DFT results

Compound  Space group  measured  Theory  V/N [Å3/atom]
Cu5AgAl9  C2  -  PBEsol  14.2
cesium hexachloroplumbate(IV)  P-3m1  Cs2PbCl6 (Fm-3m): volume 31.39 Å³/atom (diffraction)  HSE06  34.0
FrK2NbO4  I-42m  -  HSE06  22.3
Nb2C  Pnma  -  r²SCAN  14.1
cubic Rb2NaRhF6  Fm-3m  volume 15.31 Å³/atom (diffraction)  PET-MAD-S 1.6+D3(BJ) (machine-learned potential)  14.9
Rb2NiAs2  Cmcm  -  PET-MAD-S 1.6 (machine-learned potential)  28.9
Nb$_2$CuAl$_3$  P6$_3$/mmc  -  r²SCAN  15.1
Ca$_3$PdIn$_3$Sn$_2$  P-62m  -  PBEsol  24.6
Pd$_2$AgAuSb$_8$  I4/mmm  -  PBEsol  24.5
Sc$_4$Pd$_4$SnPb  P4/m  -  HSE06  19.2
TaNbNi$_2$Si$_2$  Pmn2$_1$  -  HSE06  13.3
Lu$_4$ZrTi$_3$O$_{14}$  R-3m  -  r²SCAN  11.8